{"formula": "hexagonal La2O3", "sg": "P-3m1", "experiment": "a = 3.94, c = 6.13 Å (hexagonal)", "xc": "PBE", "a-axis lattice constant [Å]": 3.940, "unit cell dimension c [Å]": 6.189}
{"formula": "full-Heusler Ni2HfSn", "sg": "Fm-3m", "experiment": "a = 6.237 Å (AlCu2Mn type, powder)", "xc": "optB88-vdW", "a-axis lattice constant [Å]": 6.271}
{"formula": "Ti₄BaO₉", "sg": "Pmmn", "experiment": "a = 3.797, b = 14.532, c = 6.294 Å (X-ray powder diffraction, on the paper's own axes)", "xc": "HSE06", "a-axis lattice constant [Å]": 3.773, "lattice parameter b [Å]": 14.548, "unit cell dimension c [Å]": 6.310}
{"formula": "ferroelectric LiNbO3", "sg": "R3c", "experiment": "a = 5.147, c = 13.856 Å (hexagonal axes)", "xc": "PBEsol", "a-axis lattice constant [Å]": 5.134, "unit cell dimension c [Å]": 13.825}
{"formula": "wurtzite CdSe", "experiment": "a = 4.299, c = 7.01 Å (wurtzite, 298 K)", "xc": "BLYP", "a-axis lattice constant [Å]": 4.466, "unit cell dimension c [Å]": 7.306}
{"formula": "LuNaS₂", "sg": "R-3m", "experiment": "a = 3.887, c = 19.706 Å (293 K, diffraction)", "xc": "OFR2", "a-axis lattice constant [Å]": 3.852, "unit cell dimension c [Å]": 19.639}
{"formula": "Fe₃P", "sg": "I-4", "experiment": "a = 9.108 Å (tetragonal)", "xc": "PBE0", "a-axis lattice constant [Å]": 9.202, "unit cell dimension c [Å]": 4.767}
{"formula": "AuBe5-type Ni₅Zr", "experiment": "a = 6.71 Å (powder X-ray diffraction)", "xc": "MS2", "a-axis lattice constant [Å]": 6.634}